DFT results

Task: estimate the rev-vdW-DF2 result for Pb2HgBr6 [P-1].
Answer: cell volume per atom 34 A^3/atom

Task: estimate the r²SCAN+rVV10 result for Sn₂OF₂ [Amm2, #38].
Answer: cell volume per atom 18 A^3/atom
In the lab, Sn2OF2 (C2/m) shows a volume of 18.87 Å³/atom (diffraction).

Task: estimate the r²SCAN+rVV10 result for indium(I) bromide [I4₁/amd, #141].
Answer: cell volume per atom 31 A^3/atom
In the lab, InBr (Cmcm) shows a volume of 32.67 Å³/atom (diffraction).

Task: estimate the DFT-r2SCAN result for SrC2-II [C2/c].
Answer: cell volume per atom 19 A^3/atom
In the lab, it shows a volume of 19.25 Å³/atom (diffraction).

Task: estimate the DFT-r2SCAN result for Na₁₃C₄F₁₂ [P4/mmm, #123].
Answer: cell volume per atom 14 A^3/atom

Task: estimate the DFT-PBEsol result for BaMg3Pd2 [P6/mmm].
Answer: cell volume per atom 23 A^3/atom

Q: What does r²SCAN+rVV10 give for Li3PCl6 [R3]?
A: The cell volume per atom is 27 A^3/atom.

Task: estimate the DFT-r2SCAN result for TaVO₅ [Cc, #9].
Answer: cell volume per atom 14 A^3/atom
Experiment gives TaVO5 (Pnma) a volume of 16.19 Å³/atom (diffraction).

Task: estimate the r²SCAN+rVV10 result for ZrRuSi [P6̄2m, #189].
Answer: cell volume per atom 16 A^3/atom
Measurements on it find a volume of 15.78 Å³/atom (diffraction).

Task: estimate the DFT-r2SCAN result for TiReTc₂ [Fm3̄m, #225].
Answer: cell volume per atom 15 A^3/atom

Q: What does DFT-r2SCAN give for Ta3Ni5P4 [Pm]?
A: The cell volume per atom is 12 A^3/atom.

Task: estimate the DFT-r2SCAN result for ZrSnTe [P4/nmm].
Answer: cell volume per atom 25 A^3/atom

Q: What does DFT-r2SCAN give for ThSiTe [P4/nmm, #129]?
A: The cell volume per atom is 27 A^3/atom.

Task: estimate the r²SCAN+rVV10 result for vanadium(III) oxybromide [Pmmn, #59].
Answer: cell volume per atom 18 A^3/atom
As measured, VOBr (Pmmn) has a volume of 17.92 Å³/atom (diffraction).

Q: What does DFT-r2SCAN give for Ti₇Fe₁₆AlSi₈ [Fm3̄m, #225]?
A: The cell volume per atom is 11 A^3/atom.

Q: What does DFT-r2SCAN give for CaPbTi₂O₆ [Cmc2₁, #36]?
A: The cell volume per atom is 12 A^3/atom.